DFT results

Within r2SCAN, LiSr2AlSi2 (space group Ibam) is found to have a net spin moment of 0.00 μB per atom.
Within PBE, MnNbO4 (space group I41md) is found to have a maximum local magnetic moment of 3.16 μB, a volume magnetization μ_0M of 0.00 T and an energy change from FM to the most stable non-FM ordering of -11 meV per magnetic atom.
FeO8SbV2 (space group P1) was studied in r2SCAN+U, where its computed bandgap energy equals 0.95 eV.
Within r2SCAN, CuZnF4 (space group P21/c) is found to have a computed bandgap energy of 1.40 eV.
Within r2SCAN+rVV10, Lu(IO3)(SO4) (space group P-1) is found to have a mass density of 5.23 g/cm3 and an E_coh of 4.66 eV/atom.
Within r2SCAN+rVV10, CaMn3Te4 (space group Fdd2) is found to have a maximum altermagnetic splitting ΔE_max of 0.42 eV, a mean altermagnetic band splitting of 0.111 eV and an energy gain of the most stable altermagnetic configuration over the lowest non-altermagnetic one of 25.4 meV per magnetic atom.
Measurements on Cu(OH)F (P21/c) find a volume of 9.87 Å³/atom (diffraction). Within r2SCAN, Cu(OH)F (space group Pna21) is found to have a V/N of 8.9 Å^3/atom.
Within PBE, CaLa2Ru2 (space group P-6m2) is found to have a V/N of 32.8 Å^3/atom.
Li3Co2RuO6 (space group C2/m) was studied in r2SCAN, where its computed lowest direct bandgap equals 0.76 eV.
Within HSE06, (H3O)I (space group R3m) is found to have a computed lowest direct bandgap of 4.91 eV.
brown-phase BaCuLa2O5 was studied in r2SCAN, where its mass density equals 6.76 g/cm3, its E_compound − E_competing phases equals -13 meV/atom and its E_coh equals 6.00 eV/atom.
Within r2SCAN+U, CrF6KNi (space group P4mm) is found to have a maximum local magnetic moment of 2.34 μB, a volume magnetization μ_0M of 0.00 T and an energy change from FM to the most stable non-FM ordering of -26 meV per magnetic atom.
BrCl2PbTl (space group Cmcm) was studied in HSE06, where its computed lowest direct bandgap equals 3.53 eV.
Within r2SCAN, AlZr2 (space group P-6m2) is found to have a V/N of 21.6 Å^3/atom.
TiNiSi (space group F-43m) was studied in r2SCAN, where its enthalpy of formation equals -0.82 eV/atom.
Within r2SCAN+rVV10, K2Te5 (space group Cmcm) is found to have a net spin moment of 0.00 μB per atom.